| Formula | Space group | Case | Theory | Remark | Result | measured |
|---|---|---|---|---|---|---|
| HfZr₂Se₃Te₃ | P31m, trigonal | - | DFT (r2SCAN) | - | density of states within about 0.4 eV of the Fermi level 0.181 states/eV per atom | - |
| Ag3NbSe2Te2 | Cmm2 | - | hybrid DFT (HSE06) | - | bulk modulus 19 GPa | - |
| K4Cu4SeS3 | Imm2 | -1.2% biaxial strain in the (010) plane | DD-RSH-CAM | - | computed smallest direct gap 2.032 eV | - |
| Au₂Ag₂In | C2/m, monoclinic | - | optB88-vdW | - | density of states within about 0.2 eV of the Fermi level 0.281 states/eV per atom | - |
| Cd₃ZnS₂Se₂ | R3m, rhombohedral | - | r2SCAN+D3(BJ)-ATM | - | formation energy -0.81 eV/atom | - |
| K₂SCl₄ | I4/mmm, tetragonal | - | DFT (PBEsol) | - | shear modulus (Hill average) 7.53 GPa; Young's modulus (Hill average) 18.95 GPa; elastic constant C11 26.84 GPa; elastic constant C12 6.38 GPa; elastic constant C13 6.97 GPa | - |
| Bi3SbS4Br4 | P1 | +2.4% biaxial strain in the (100) plane | SevenNet-0+D3(BJ) (machine-learned potential) | - | lowest optical phonon at the zone centre (negative if imaginary) 27.37 cm⁻¹ | - |
| ZnPd₂Cu | Fm3̄m, cubic | +1.6% biaxial strain in the (110) plane, other dimensions held | hybrid DFT (HSE06) | without LO-TO splitting | highest zone-center phonon frequency 198 cm-1 | - |
| AgNi₅ | Pmmm, orthorhombic | - | DFT (r2SCAN) | - | density of states within about 0.2 eV of the Fermi level 1.139 states/eV per atom; spin polarisation near the Fermi level -74.65 %; largest spin moment on one atom 0.779 μB | - |
| GeSe | R3̄m, rhombohedral | +2.4% shear strain between [1-100] and [11-20] | DFT-LDA | without LO-TO splitting | highest zone-center phonon frequency 256 cm-1 | unstrained GeSe (gamma, hexagonal layered, P63mc): highest zone-centre phonon = 269 cm⁻¹ (Raman spectroscopy) |
| Bi₄S₄Br₂ICl | Fmm2, orthorhombic | - | SCAN+rVV10 | - | mean electron effective mass 0.18 m_e | - |
| AgZn₂AlS₄ | I4̄2m, tetragonal | on the lattice of NaZn2AlS4 | DFT (PBEsol) | without LO-TO splitting | highest zone-center phonon frequency 411 cm-1 | - |